Compound  Space group  Method  Cell volume per atom [Å³/atom]  experiment
trigonal F8K3Li2V  P-3m1, trigonal  r2SCAN+U  14.4  -
monoclinic I6InTa  C2/m, monoclinic  r2SCAN+rVV10  39.9  -
orthorhombic AgLa4N  Pmmn, orthorhombic  DFT-r2SCAN  31.3  -
SrAl2H8  C2/m  DFT-r2SCAN  11.9  -
orthorhombic CuNi5  Cmmm, orthorhombic  DFT-r2SCAN  10.6  -
monoclinic I6MgMn2  C2/m, monoclinic  r2SCAN+U+rVV10  34.2  -
rhombohedral Bi7Br12Ir  R-3m, rhombohedral  r2SCAN+rVV10  33.4  -
tetragonal Fe2Si  P4/mmm, tetragonal  DFT-r2SCAN  10.7  -
orthorhombic AuPt2Sr2  Immm, orthorhombic  DFT-r2SCAN  23.8  -
tetragonal AgCu2Se4V  P-42m, tetragonal  DFT-r2SCAN  24.0  -
monoclinic C14H14Cl2Sn  C2/c, monoclinic  r2SCAN+rVV10  10.7  -
monoclinic Au6Cu2Pd  C2/m, monoclinic  DFT-r2SCAN  15.9  -
cubic La6SrTe8  Fm-3m, cubic  r2SCAN+rVV10  35.9  -
orthorhombic AgCl3FK2  Immm, orthorhombic  r2SCAN+rVV10  24.2  -
tetragonal Nb2TaW  P4/mmm, tetragonal  DFT-r2SCAN  17.4  -
monoclinic Ce2Cs2O5  C2/m, monoclinic  DFT-r2SCAN  23.6  -
rhombohedral AlLa3Pt8  R3m, rhombohedral  DFT-r2SCAN  19.7  -
monoclinic Cl8Pu2U  C2/m, monoclinic  r2SCAN+rVV10  24.1  -
rhombohedral Co2CuHf4Ir  R-3m, rhombohedral  DFT-r2SCAN  16.5  -
tetragonal Al3Au4  I4/mmm, tetragonal  DFT-r2SCAN  16.5  -
K4EuGe2Se6  C2  r2SCAN+rVV10  29.9  -
TlAg2RuCl6  R-3  r2SCAN+rVV10  25.8  -
PrPtF7  P21/c  DFT-r2SCAN  15.4  -
Cu3Mg(OH)6Cl2  R-3m  DFT-r2SCAN  10.4  Cu3Mg(OH)6Cl2 (P-3m1): volume = 10.88 Å³/atom (293 K, diffraction)
orthorhombic AsAu6SiSr2  Pmmn, orthorhombic  DFT-r2SCAN  22.8  -
orthorhombic Cs2CuPS4  Fddd, orthorhombic  r2SCAN+rVV10  28.5  -
hexagonal Cu6GeIn  P-6m2, hexagonal  DFT-r2SCAN  13.2  -
ZrTa2B6  P6/mmm  DFT-r2SCAN  9.5  -
monoclinic Ba2N2S  C2/c, monoclinic  r2SCAN+rVV10  24.2  -
YCoIn4  Pmma  DFT-r2SCAN  21.6  -
trigonal AlCs2H6Li  P-3m1, trigonal  DFT-r2SCAN  16.2  -
orthorhombic Ge2HoRh  Immm, orthorhombic  DFT-r2SCAN  18.6  -